Computed values

Formula & Space group & System & Functional & Remark & Volume per atom [Å³ per atom] & observed \\
\hline
Ba1 O2 S1 Ti1 & No. 123 & - & PET-MAD-S 1.6+D3(BJ) (machine-learned potential) & - & 15.8 & - \\
3R-MoS2 & R3m & +2.4% uniaxial strain along [11-20] & DFT-LDA & - & 17.0 & unstrained MoS2 (R3m): volume = 17.61 Å³/atom (diffraction) \\
ordered InBr$_{0.5}$I$_{0.5}$ & No. 8 & -2% biaxial strain in the (001) plane & DFT-LDA & - & 30.4 & - \\
Mn2 Ni1 S2 Se1 & No. 156 & +1% biaxial strain in the (11-20) plane & GGA-PBEsol & doubtful & 15.2 & - \\
Br3 N1 Y2 & No. 72 & at 3 GPa & SevenNet-0+D3(BJ) (machine-learned potential) & - & 22.6 & - \\
Nb1 O6 Sr2 Zr1 & No. 123 & at 16 GPa & r²SCAN & - & 12.7 & - \\
Cu1 S4 W1 & No. 2 & - & r²SCAN & - & 19.2 & - \\
C3 Ge2 & No. 160 & at 8 GPa & rVV10 & - & 10.8 & - \\